FeCoSi<sub>4</sub> (space group No. 123)
functional: r2SCAN
average volume per atom: 12.6 A^3/atom

KBSe<sub>2</sub> (space group No. 15)
functional: r2SCAN+rVV10
average volume per atom: 24.6 A^3/atom

GeAsSe (space group Amm2)
functional: r2SCAN+rVV10
average volume per atom: 26.0 A^3/atom
expt.: GeAsSe (Pnna): volume = 24.94 Å³/atom (diffraction)

KBiTe (space group No. 129)
functional: r2SCAN+rVV10
average volume per atom: 37.0 A^3/atom

Na<sub>2</sub>(NO<sub>3</sub>)I (space group No. 155)
functional: r2SCAN
average volume per atom: 19.3 A^3/atom

GeF<sub>2</sub> (space group No. 62)
functional: r2SCAN+D4
average volume per atom: 15.8 A^3/atom
expt.: GeF2 (P212121): volume = 16.73 Å³/atom (diffraction)

AcBiO<sub>2</sub>Se (space group No. 8), nonmagnetic calculation
functional: r2SCAN
average volume per atom: 21.5 A^3/atom

Pb<sub>6</sub>Sn(CO<sub>3</sub>)<sub>7</sub> (space group No. 146)
functional: r2SCAN
average volume per atom: 13.2 A^3/atom

Nb2GaSb3 (space group P-4m2)
functional: r2SCAN
average volume per atom: 20.4 A^3/atom

RbLiBeF<sub>4</sub> (space group No. 216)
functional: r2SCAN
average volume per atom: 16.2 A^3/atom

LiAsTe2 (space group P3m1)
functional: r2SCAN
average volume per atom: 28.2 A^3/atom

LaRu<sub>2</sub>Ga<sub>2</sub>B (space group No. 123)
functional: r2SCAN
average volume per atom: 16.6 A^3/atom

PtGaAl (space group No. 216)
functional: PBE
average volume per atom: 17.7 A^3/atom

Sc<sub>2</sub>ZrO<sub>5</sub> (space group No. 2)
functional: LDA
average volume per atom: 11.3 A^3/atom

SrSn<sub>2</sub>Bi<sub>2</sub> (space group No. 166)
functional: r2SCAN
average volume per atom: 34.5 A^3/atom

NbGa<sub>2</sub>Al (space group No. 119)
functional: PBEsol
average volume per atom: 15.5 A^3/atom

TlAuS (space group No. 51)
functional: r2SCAN+rVV10
average volume per atom: 25.8 A^3/atom

ICl (space group No. 14)
functional: r2SCAN+D4
average volume per atom: 34.9 A^3/atom
expt.: volume = 35.72 Å³/atom (diffraction)

NiAs-type MgS
functional: r2SCAN+rVV10
average volume per atom: 17.5 A^3/atom
expt.: MgS (Fm-3m): volume = 17.61 Å³/atom (diffraction)

BaRu<sub>2</sub>Sb<sub>2</sub> (space group No. 139)
functional: r2SCAN
average volume per atom: 24.6 A^3/atom

MgTi<sub>2</sub>O<sub>3</sub> (space group No. 166)
functional: r2SCAN
average volume per atom: 9.4 A^3/atom

NaB3O5 (space group I-42d)
functional: r2SCAN
average volume per atom: 13.5 A^3/atom
expt.: NaB3O5 (P21/c): volume = 11.12 Å³/atom (diffraction)

Sr<sub>4</sub>Sb<sub>2</sub>O (space group No. 107)
functional: r2SCANh
average volume per atom: 30.6 A^3/atom

Sc<sub>4</sub>CI<sub>4</sub>Cl (space group No. 12)
functional: r2SCAN+rVV10
average volume per atom: 26.1 A^3/atom